Simulation summary

Task: estimate the MS1 result for CaPd$_{2}$Zr$_{2}$ in No. 139.
Answer: formation energy -0.48 eV per atom

Q: What does DFT (PBEsol) give for Au$_{4}$Cs$_{2}$KRbSe$_{4}$ in No. 44 (+2% uniaxial strain along [100])?
A: The theoretical smallest valence-to-conduction band gap at the same k-point is 1.905 eV.

Task: estimate the DFT (PBEsol) result for Li$_{4}$PbRh$_{4}$Si$_{3}$ in No. 107.
Answer: density of states N(E) averaged over approximately E$_{F}$ ± 0.4 eV 0.235 states/eV per atom, G$_{VRH}$ 23.99 GPa, aggregate Young's modulus Y (VRH) 63.47 GPa, C11 177.5 GPa, C12 14.70 GPa and C13 26.14 GPa

Task: estimate the HSEsol+SOC result for BaIn$_{2}$ in No. 194.
Answer: V/N 31.4 A^3/atom

Q: What does HSE06+BSE give for Cl$_{6}$CsNaSr$_{2}$ in No. 146?
A: The 589 nm refractive index with excitonic contributions included is 1.768.

Task: estimate the DFT (PBEsol) result for Ca$_{3}$N$_{2}$ in No. 194.
Answer: theoretical smallest valence-to-conduction band gap at the same k-point 1.443 eV
Experimentally, Ca3N2 (α, anti-bixbyite, Ia-3) has a band gap of 1.55 eV.

Q: What does r2SCAN+D3(BJ)-ATM give for O$_{8}$Pt$_{3}$ in No. 148?
A: The formation energy is -0.26 eV per atom.

Q: What does DFT (LDA) give for IrMo$_{6}$Pt in No. 200?
A: The formation energy is -0.11 eV per atom.

Q: What does PET-OMat-S (machine-learned potential) give for CdHgSeTe in No. 156?
A: The C44 is 11.99 GPa, the Poisson's ratio (Voigt–Reuss–Hill average) is 0.338, the aggregate compressional wave velocity V$_{P}$ is 2.935 km/s, the v$_{t}$ (polycrystal) is 1.451 km/s and the elastic Debye temperature θ$_{D}$ is 150.4 K.

Q: What does r2SCAN+rVV10 give for AlMoZn$_{2}$ in No. 123 (+4.5% shear strain between [100] and [001])?
A: The theoretical E$_{gap}$ is 0.00 eV.

Task: estimate the DFT (PBEsol) result for B3 OZn.
Answer: V/N 11.8 A^3/atom
Experiment gives OZn (P63mc) a volume of 11.90 Å³/atom (293 K, diffraction).

Task: estimate the HSEsol+SOC result for Nb2Pd3 in Immm (-1.5% uniaxial strain along [010]).
Answer: density of states N(E) averaged over approximately E$_{F}$ ± 0.2 eV 0.566 states/eV per atom

Task: estimate the DFT (r2SCAN) result for Nb$_{2}$Se$_{6}$Sr in No. 12.
Answer: softest optical mode frequency at q = 0 (negative if unstable) 38.40 cm-1

Task: estimate the DFT (r2SCAN) result for CaFH$_{2}$Rb in No. 123 (+0.8% uniaxial strain along [100]).
Answer: length of lattice vector c 4.459 Å, mass density 2.686 g/cc, mean NN distance 2.426 Å, minimum first-shell distance around Ca 2.229 Å, maximum first-shell Ca–neighbour separation r$_{max}$ 2.264 Å and average strain perpendicular to the loading direction -0.096 %

Q: What does SevenNet-l3i5 (machine-learned potential) give for Mg$_{3}$Zr$_{2}$ in No. 166?
A: The C44 is 16.59 GPa, the Poisson's ratio (Voigt–Reuss–Hill average) is 0.354, the aggregate compressional wave velocity V$_{P}$ is 4.269 km/s, the v$_{t}$ (polycrystal) is 2.031 km/s and the elastic Debye temperature θ$_{D}$ is 237.3 K.

Task: estimate the DFT (r2SCAN) result for Ba$_{3}$Ga$_{4}$Si$_{4}$Sr in No. 187 (-2.25% uniaxial strain along [0001]).
Answer: density of states N(E) averaged over approximately E$_{F}$ ± 0.4 eV 0.403 states/eV per atom, elastic strain energy 3.486 meV atom⁻¹ and σ$_{uniaxial}$ (tensile > 0) -1.884 GPa

Q: What does DFT (r2SCAN) give for Ag$_{2}$BaSi$_{2}$ in No. 139 (-2% biaxial strain in the (110) plane)?
A: The cell parameter a is 4.569 Å, the length of lattice vector c is 10.21 Å, the mass density is 6.381 g/cc, the mean NN distance is 2.681 Å, the minimum first-shell distance around Si is 2.344 Å and the maximum first-shell Si–neighbour separation r$_{max}$ is 2.669 Å.

Task: estimate the DFT (PBEsol) result for S$_{3}$SnSr$_{2}$ in No. 15.
Answer: G$_{VRH}$ 28.59 GPa, aggregate Young's modulus Y (VRH) 72.33 GPa, Poisson's ratio (Voigt–Reuss–Hill average) 0.265, aggregate compressional wave velocity V$_{P}$ 4.637 km/s, v$_{t}$ (polycrystal) 2.622 km/s and elastic Debye temperature θ$_{D}$ 293.2 K

Task: estimate the DFT (PBEsol) result for SbSc$_{3}$Te$_{2}$ in No. 71.
Answer: formation energy -1.13 eV per atom

Task: estimate the DFT (PBEsol) result for HfN$_{2}$TiZr in No. 160.
Answer: formation energy -1.58 eV per atom

Q: What does DFT (PBEsol) give for La$_{2}$O$_{6}$PbTi in No. 148?
A: The V/N is 14.7 A^3/atom.

Q: What does TM give for AlGaInN$_{3}$ in No. 8?
A: The conduction-band effective mass is 0.16 m_0.

Q: What does PET-OMat-S (machine-learned potential) give for Pt$_{2}$Si in No. 129?
A: The formation energy is -0.58 eV per atom.
Experiment gives Pt2Si (I4/mmm) a formation enthalpy of -190 kJ/mol (298.15 K, calorimetry).

Task: estimate the DFT (PBEsol) result for Li7O2Cl3 in I4/mmm.
Answer: bulk modulus B 48 GPa

Q: What does PET-MAD-S 1.6 (machine-learned potential) give for CaYSeS in R3m (remark: without LO-TO splitting)?
A: The highest optical phonon frequency at Γ is 263 cm-1.

Q: What does DFT (PBEsol) give for Br$_{2}$MgSr in No. 166?
A: The V/N is 43.9 A^3/atom.

Q: What does DFT (LDA) give for Sr2Au2ZnSi5 in Amm2 (+1% uniaxial strain along [100], other dimensions held)?
A: The density of states N(E) averaged over approximately E$_{F}$ ± 0.2 eV is 0.356 states/eV per atom, the elastic strain energy is 0.661 meV atom⁻¹ and the σ$_{uniaxial}$ (tensile > 0) is 1.169 GPa.

Task: estimate the rVV10 result for HgCdTe2 in P3m1.
Answer: mass density 7.313 g/cc, mean NN distance 2.977 Å, cell parameter a 4.371 Å, length of lattice vector c 15.59 Å and average of the 3 shortest interatomic distances from the Hg site 3.069 Å

Task: estimate the rMGGAC result for HfSSe in No. 156.
Answer: theoretical E$_{gap}$ 0.96 eV

Q: What does DFT (r2SCAN) give for NiAs-type CuSn (+1% biaxial strain in the (0001) plane) (remark: without LO-TO splitting)?
A: The highest optical phonon frequency at Γ is 233 cm-1.

Q: What does DFT (PBEsol) give for β-O$_{7}$Si$_{2}$Y$_{2}$ in No. 12?
A: The elastic Debye temperature θ$_{D}$ is 545.3 K.

Task: estimate the BEEF-vdW result for AgCuLa$_{2}$ in No. 225.
Answer: formation energy -0.21 eV per atom